r²SCAN gives Nb2CN (space group R-3m) (+1.6% uniaxial strain along [0001]) a volume of 11.2 Å³/atom. DFT-LDA predicts that tetragonal SrCaZr₂O₆ (strontium calcium zirconium oxide) (space group I4̄2m, no. 121) has a volume of 13.0 Å³/atom. r²SCAN predicts that monoclinic ordered Ta₀.₇₅Nb₀.₂₅C (space group C2/m, no. 12) (+0.5% [001] uniaxial strain) has a volume of 11.2 Å³/atom. SevenNet-0 (machine-learned potential) gives monoclinic LaTa₃O₉ (lanthanum tantalum oxide) (space group C2/m, no. 12) a volume of 14.4 Å³/atom. Experimentally, LaTa3O9 (Pnma) has a volume of 12.11 Å³/atom (diffraction). LAK gives cubic Ba₂ZrTiO₆ (barium zirconium titanium oxide) (space group Fm3̄m, no. 225) a volume of 14.1 Å³/atom. GFN1-xTB (tight binding) gives tetragonal ordered GaP₀.₇₅As₀.₂₅ (space group P4̄m2, no. 115) a volume of 22.9 Å³/atom. GGA-PBE gives gamma-La a volume of 37.7 Å³/atom. Experimentally, La (Fm-3m) has a volume of 37.13 Å³/atom (diffraction). GGA-PBEsol gives simple cubic Sn a volume of 27.7 Å³/atom. When Sn (I41/amd) is measured, the volume is 27.05 Å³/atom (diffraction). MACE-MPA-0 (machine-learned potential) gives Na2MgPbO4 (space group I-4m2) (at 3 GPa) a volume of 12.0 Å³/atom. DFT-LDA predicts that antifluorite K₂PtCl₆ has a volume of 23.0 Å³/atom. In the lab, K2PtCl6 (Fm-3m) shows a volume of 25.69 Å³/atom (293 K, diffraction). GGA-PBE predicts that monoclinic ordered Ge₀.₃Si₀.₇ (space group Cm, no. 8) (+1.2% [100] uniaxial strain) has a volume of 21.6 Å³/atom. SCAN gives rock-salt NaF (space group Fm-3m) a volume of 11.8 Å³/atom. As measured, NaF (Fm-3m) has a volume of 12.49 Å³/atom (341 K, diffraction).